TaV3Pd4 in P-1 was studied in r2SCAN meta-GGA, where its volumetric mass density equals 10.66 g/cm^3, its mean NN distance equals 2.573 angstrom, its cell parameter a equals 6.204 angstrom, its b equals 6.299 angstrom and its lattice parameter c equals 6.825 angstrom. hexagonal TaW3Te8 in P-6m2 was studied in r2SCAN meta-GGA (remark: doubtful: it includes the strain energy of another functional's geometry), where its heat of formation equals -0.18 eV per atom. trigonal W3VS7Te in P3m1 ((0001)-layered antiferromagnetic order) was studied in rev-vdW-DF2, where its average volume per atom equals 18.6 Å³/atom. Within rev-vdW-DF2, alpha-SeO2 is found to have a median optical transition energy of 6.202 eV. monoclinic TaW7 in C2/m was studied in r2SCAN meta-GGA, where its bulk modulus B0 equals 304 GPa. rock-salt CdS in Fm-3m (+3.6% biaxial strain in the (111) plane, other dimensions held) was studied in HSE06 hybrid DFT, where its theoretical band-gap energy equals 1.14 eV. Measurements on unstrained CdS (greenockite, P63mc) find a band gap of 2.4 eV. Within LAK, tetragonal Ce2AsCl2I in P4mm (uniaxially strained by +3% along [001]) is found to have a theoretical band-gap energy of 0.00 eV. Within HSE06 hybrid DFT, Nb in Im-3m (+1.6% biaxial strain in the (110) plane) is found to have an average volume per atom of 17.8 Å³/atom. As measured, unstrained Nb (Im-3m) has a volume of 17.98 Å³/atom (diffraction).